Comparing methods with experiment: lattice constant a

### A15 Cr3Rh
| source | value | notes |
|---|---|---|
| expt. | 4.656 Å | β A15, annealed at 1200 °C |
| expt. | 4.674 Å | A15, annealed at 1020 C for 450 h |
| DFT-r2SCAN | 4.587 Å | calculated |
| DFT-PBEsol | 4.573 Å | calculated |

### CaMnBi2 (P4/nmm)
| source | value | notes |
|---|---|---|
| expt. | 4.498 Å | 295 K, neutron powder diffraction |
| expt. | 4.5 Å | - |
| DFT-PBEsol | 4.447 Å | calculated |

### dysprosium gallium garnet (Dy3Ga5O12)
| source | value | notes |
|---|---|---|
| expt. | 12.307 Å | garnet, 298 K |
| DFT-r2SCAN | 12.27 Å | calculated |
| DFT-PBEsol | 12.25 Å | calculated |
| RPBE | 12.53 Å | calculated |
| BLYP | 12.53 Å | calculated |
| B3LYP | 12.38 Å | calculated |
| DFT (LDA) | 12.12 Å | calculated |
| DFT-HSE06 | 12.27 Å | calculated |
| PBE0 | 12.27 Å | calculated |

### elpasolite Cs2KCoF6
| source | value | notes |
|---|---|---|
| expt. | 8.998 Å | cubic elpasolite |
| DFT-r2SCAN | 8.986 Å | calculated |